Computed values

MS0 gives Y_{Ca} in Ca₂CuO₃ (Immm, orthorhombic) (10% Y doping) a DOS within ~0.4 eV of EF of 0.174 states/eV per atom.
AM05 predicts that Au_{Ta} in cubic double perovskite Sr₂AlTaO₆ (1 out of 4) (remark: doubtful: it includes the strain energy of another functional's geometry) has a substitution energy E_sub of 11.61 eV.
DFT (PBEsol) predicts that the (001) surface plane of WCrB (Pnma, orthorhombic) (10.6 Å slab) has a DOS within ~0.2 eV of EF of 0.665 states/eV per atom.
SCAN gives V_{O}× (3-fold site) in Na₂ScCrO₄ (P2/m, monoclinic) (32 atoms per supercell) a calculated widest gap in the density of states around EF of 1.340 eV and a calculated energy gap between occupied and unoccupied states of 1.340 eV.
HSE06 hybrid DFT gives Si substituting for Al (next to 3 As and 1 P) in In3Al3PAs5 (Pm) (1 in 6) (remark: doubtful) a calculated widest gap in the density of states around EF of 0.377 eV, a total magnetization of the cell of 0.500 μ_B and a highest spin magnetic moment among all atomic sites of 0.059 μ_B.
DFT (PBEsol) gives the (10-10) surface plane of BaMgAu (P-62m, hexagonal) (21.0 Å slab) a surface energy σ of 0.63 J m⁻².
r²SCAN+D3(BJ) gives BaIn2Ir4Sn4 (I-42m) (remark: doubtful: the gap is so narrow that the bands may be inverted) a directionally averaged hole effective mass (harmonic mean) of 0.470 m₀.
HSEsol gives the (001) surface plane of FeZn₂ (I4₁/amd, tetragonal) (16.3 Å slab) a calculated electronic band gap of 0.00 eV.
r²SCAN+D3(BJ) predicts that PdCuZnAl (P4mm, tetragonal) has a ΔEf of -0.48 eV atom⁻¹.
DFT (PBEsol) gives V_{O}× (4-fold site) in Na₄MoN₂O₂ (P-1, triclinic) (vs. pure elements, 36 atoms/cell) a formation enthalpy of 4.82 eV.
HISS predicts that a neutral Nb vacancy (13-fold site) in Nb5S2 (P-1) (28-atom cell) has a DOS within ~0.4 eV of EF of 0.478 states/eV per atom.
TASK predicts that V_{Te}× (site 1 of 2) in Ge₄SSeTe₂ (R3m, rhombohedral) (32 atoms per supercell) has a calculated widest gap in the density of states around EF of 0.689 eV and a calculated energy gap between occupied and unoccupied states of 0.689 eV.
r2SCAN meta-GGA predicts that a neutral Cr vacancy in CrAg3S4 (I-42m) (32-atom cell) has a mean radial shift ⟨Δr⟩ of the defect's first neighbours (negative if inward) of -0.185 Å and a maximum host-atom displacement Δr_max of 0.374 Å.
r²SCAN+D3(BJ) gives the (11-20) surface of CdZn2S2Te (P3m1) (6.1 Å film) a calculated direct gap Eg,dir of 2.152 eV.
r2SCAN meta-GGA gives Ag2PdCoF6 (P-1) (remark: doubtful) a conduction-band effective mass of 3.14 m₀.
r²SCAN+rVV10 predicts that Fᵢ× in ordered W₀.₅Mo₀.₅Se₂ (P-6m2, hexagonal) (vs. pure elements, 24 atoms/cell) has a formation enthalpy of -0.05 eV.
DFT-LDA gives Ga_{Ge} (site 2 of 4) in Sn₃Ge₄ (R-3m, rhombohedral) (1 out of 24) a substitution energy E_sub of 0.13 eV.
r2SCAN meta-GGA gives Sn substituting for Sb in CuSbAs2 (I-42d) (1 in 8) a unit-cell parameter a of 5.753 Å, a c lattice constant of 11.66 Å, a mean dopant-site bond length (CN = 4) of 2.636 Å and a change in cell volume per atom of -0.398 %.
MACE-MPA-0 (machine-learned potential) gives BiSb₃V₄O₁₆ (P2, monoclinic) (remark: doubtful: the cell and its end members may not have kept one structure) an alloy formation enthalpy from the Pbcn parent compounds BiVO₄ and SbVO₄ of -0.475 meV per atom.
r²SCAN+SOC predicts that the (001) surface plane of Pd₂Cu₂Sn (C2/m, monoclinic) (13.6 Å slab) has a DOS within ~0.2 eV of EF of 0.393 states/eV per atom.
PET-OMat-S (machine-learned potential) gives Ni substituting for Pd in ZrPdIn5 (P4/mmm) (1 in 4) a substitution energy E_sub of 0.74 eV.
r²SCAN+D3(BJ) predicts that Hg₂TeBr₃ (P2₁/c, monoclinic) has a calculated widest gap in the density of states around EF of 2.184 eV and a calculated energy gap between occupied and unoccupied states of 2.184 eV. Experimentally, it has a band gap of 2.03 eV (optical absorption edge).
r²SCAN+rVV10 predicts that the (11-20) surface plane of Ru₂Co (P-6m2, hexagonal) (6.6 Å slab) (remark: doubtful: it includes the strain energy of another functional's geometry) has a surface energy σ of 3.27 J m⁻².
HSE06 hybrid DFT gives the (100) surface of CsAc2F7 (Cmmm) (7.8 Å film) a conduction band minimum below the vacuum level of 1.32 eV.
r2SCAN meta-GGA gives the (110) surface plane of RhCu₄Al₅ (P4/m, tetragonal) (4.6 Å slab) a mean nearest-neighbour (NN) spacing of 2.467 Å, a distance between the top and bottom atomic planes of the slab of 3.432 Å and a shortest interatomic distance d_min of 2.456 Å.
r²SCANh predicts that P_{N} (site 3 of 3) in Ca₂LaTaN₄ (Pmn2₁, orthorhombic) (1 out of 16) has a calculated widest gap in the density of states around EF of 3.020 eV and a calculated energy gap between occupied and unoccupied states of 3.020 eV.
r2SCAN meta-GGA gives ordered Ba₀.₅Sr₀.₅Ge (Pmc2₁, orthorhombic) a cell volume per atom of 30.8 A^3/atom.
mBEEF predicts that P substituting for Te (next to 4 Zn) in HgZn2S2Te (P3m1) (1 in 8) (remark: doubtful: it includes the strain energy of another functional's geometry) has a substitution energy E_sub of 0.68 eV.
HSE06 hybrid DFT predicts that V_{Ca}× in CaAuAs (P31m, trigonal) (27 atoms per supercell) has a calculated energy gap between occupied and unoccupied states of 0.000 eV.
DFT (PBEsol) gives SrGa₂O₄ (Fd-3m, cubic) a max. Γ phonon freq. (computed cell) of 686.7 cm⁻¹ and a Poisson's ratio (Voigt–Reuss–Hill average) of 0.413.
HSE06 hybrid DFT gives V_{Ge}× (5-fold site) in La₂Rh₄Ge₃Si (P-4m2, tetragonal) (30 atoms per supercell) a DOS within ~0.4 eV of EF of 0.412 states/eV per atom.
r2SCAN meta-GGA gives the (010) surface plane of RuAgO₄ (P-1, triclinic) (4.8 Å slab) a DOS within ~0.2 eV of EF of 0.214 states/eV per atom.